compound	space group	system	theory	remark	result	lab value
Ga2Se3	Cmc21	-	vdW-DF-cx	-	cell volume per atom 24.4 Å3/atom	Ga2Se3 (Cc): volume 24.56 Å³/atom (diffraction)
CaPd5	P6/mmm	-	r2SCAN	-	r2SCAN London penetration depth λL in the clean limit, including any SOC correction 47 nm; clean-limit coherence length (r2SCAN, with any SOC correction) 1228 nm; electron–phonon coupling constant times mean square phonon energy (r2SCAN, including any spin–orbit correction) 74 meV²; logarithmic moment ω_log of the Eliashberg spectral function at the r2SCAN level, after any spin-orbit correction 10.3 meV	-
Ni10Si2AsO16	R-3m	-	r2SCAN	-	calculated E_gap 0.00 eV	-
Mg2HfTiN4	R-3m	-	r2SCAN	-	cell volume per atom 10.5 Å3/atom	-
Ta5Se8	C2/m	-	r2SCAN+rVV10	-	modulus of rigidity 37 GPa; elastic modulus (E) 95 GPa	-
VMoO5F	P-1	gap: G0W0, wavelength: 248, period: 100, width: 30, height: 150	Meep, on r2SCAN+U with the gap of G0W0@r2SCAN	-	polarization extinction ratio (PER) of the wire grid at 248 nm 34.6 dB; wire-grid polarizer transmittance at 248 nm 39 %	-
Mg10Cr3S13	R3	-	r2SCAN	-	cell volume per atom 17.2 Å3/atom	-
Li4PdGeTe	R3m	-	r2SCAN	-	formation energy per atom -0.68 eV atom⁻¹	-
Co2GaGe	Fm-3m	-	phonons alone in PBEsol, with the spins held in order, at 300 K	-	electron mean free path due to electron-phonon scattering at 300 K 14.2 nm; phonon contribution to the electrical resistivity at 300 K 12.17 micro-ohm cm	-
erbium monosilicide (ErSi)	Pnma	-	r2SCAN	-	minimum Grüneisen parameter of zone-center modes above 50 cm⁻¹ 0.86; mode Grüneisen parameter γi for the highest zone-centre optical mode 1.81; dω/dP of the highest-frequency Γ-point mode 6.56 cm⁻¹ per GPa; highest Γ-point phonon frequency without LO–TO splitting 359 1/cm; pressure slope dν/dP of the highest-wavenumber Raman band 6.56 cm⁻¹ per GPa; bulk modulus K under hydrostatic loading 99 GPa	-
β-KSiH3	Pnma	-	HSE06	-	calculated smallest valence-to-conduction band separation at the same k-point 3.23 eV	-
Rb2UMoSb2O12	Pmc21	temperature: 300	Boltzmann equation in PET-OMat, on a structure that the potential relaxed and DFT didn't	-	MLIP-BTE ⟨κ_lat⟩ at 300 K 1.17 W/mK; BTE-calculated κ_latt in the direction of easiest heat flow at 300 K (ML interatomic potential) 1.41 W/mK; lowest principal lattice thermal conductivity (LTC) at 300 K from a phonon BTE calculation with a machine learning potential (MLP) 1.03 W/mK; anisotropy factor κ_lat(max)/κ_lat(min) at T = 300 K from the BTE with MLIP force constants 1.37; isotopically pure mean κL at 300 K (MLIP, BTE) 1.17 W/mK; mode-averaged relative phonon linewidth ⟨Γ/ω⟩ (MLFF + BTE, 300 K) 3.30 %	-
magnesium orthotellurate (Mg3TeO6)	R-3	temperature: 300	r2SCAN	-	κL,c(300 K) from DFT (r2SCAN) + phonon BTE 8.40 W/mK; lattice thermal conductivity enhancement on isotopic purification at 300 K (r2SCAN) 1.2 %	-
W3B2C2	P63/mmc	-	r2SCAN	-	bulk modulus K 371 GPa	-
BaCa3Se4	R-3m	-	r2SCAN+rVV10	-	magnetic moment 0.00 μ_B/atom	-
Ti3Ag	Pm-3m	-	r2SCAN+rVV10	-	cell volume per atom 17.2 Å3/atom	Ti3Ag (P4/mmm): volume 17.31 Å³/atom (diffraction)
MnCoRhSi	P4/nmm	-	r2SCAN	-	density ρ 8.43 g/cc; energy above the convex hull of competing phases -10 meV/atom; cohesive energy of the solid 5.13 eV atom⁻¹; density of states at the Fermi level 0.23 per eV per atom	-
Ca5Ti4O13	Cmc21	-	r2SCAN	-	electronic part of the relative permittivity at the r²SCAN level 5.19	-
trifluorosulfonium tetrafluoroborate ((SF3)(BF4))	P213	(110) facet	r2SCAN+rVV10	perhaps lowered by a distortion	surface energy per unit area 0.15 J/m²	-
Nb2ON2F	Fmmm	-	r2SCAN	-	reflectance difference between polarizations at 633 nm 8 points; average interband ε2 from 800 to 2500 nm 2.1; average C_abs/V of a small sphere in water (λ = 700–1350 nm) 10.0 μm² per μm³; average C_abs/V of a small sphere in water (λ = 400–700 nm) 5.9 μm² per μm³	-
ZnGeTeO6	P42nm	temperature: 300	Boltzmann equation in the hybrid HSE06	-	direction-averaged lattice thermal conductivity κ_lat at 300 K from the HSE06 phonon BTE 15.70 W/mK; κL along the lowest-κ direction at 300 K (HSE06, BTE) 15.26 W/mK; κph anisotropy ratio (max/min, 300 K, HSE06-BTE) 1.09; HSE06 mean relative line width of the phonon modes at 300 K from the Peierls-Boltzmann equation 1.18 %; proportion of lattice thermal conductivity due to interband phonon tunnelling at 300 K (Boltzmann transport, HSE06) 2.91 %	-
Sc(C2H3O2)(OCN)F	P1	-	HSE06	-	electronic contribution to the dielectric constant 2.22; frequency of the lowest Γ-point optical mode 83 1/cm; highest Γ-point phonon frequency including LO–TO splitting 3193 1/cm	-
tricalcium arsenate (Ca3(AsO4)2)	P21/c	(001) facet	r2SCAN	-	surface energy per unit area 0.67 J/m²	-
Al3B8	P6/mmm	-	r2SCAN	-	bulk modulus K 184 GPa	-
TiO(NO3)2	Cmc21	-	r2SCAN+rVV10	-	bulk modulus K 29 GPa	-
CuSiBO4	I-4	-	r2SCAN+U	-	cell volume per atom 10.0 Å3/atom	-
PbThMo10Re2Se6S10	P-1	-	r2SCAN	-	density ρ 7.26 g/cc; energy above the convex hull of competing phases 23 meV/atom	-
NaBaTaNbO5N	P4mm	-	r2SCAN+rVV10	-	formation energy per atom -2.72 eV atom⁻¹	-
CoNi (01-12)	R-3m	-	r2SCAN	-	work function Φ 4.97 eV	-
TiGeAs	P4/nmm	-	r2SCAN	-	magnetic moment 0.00 μ_B/atom	-
La2Ti2SiO9	C2/m	-	r2SCAN with independent particles and HSE06's gap, at long wavelengths	-	static birefringence Δn (IPA) 0.098; static refractive index in the independent-particle approximation 2.06	-
InVO4	P21/m	temperature: 300	Boltzmann equation in the hybrid HSE06	-	direction-averaged lattice thermal conductivity κ_lat at 300 K from the HSE06 phonon BTE 6.09 W/mK; κL along the lowest-κL direction (HSE06, 300 K) 3.94 W/mK; ratio of the largest to the smallest principal lattice thermal conductivity at 300 K calculated with the HSE06 hybrid functional 2.3; mode-averaged phonon linewidth normalized by frequency at 300 K with the HSE06 hybrid functional 2.4 %; proportion of lattice thermal conductivity due to interband phonon tunnelling at 300 K (Boltzmann transport, HSE06) 6.24 %	-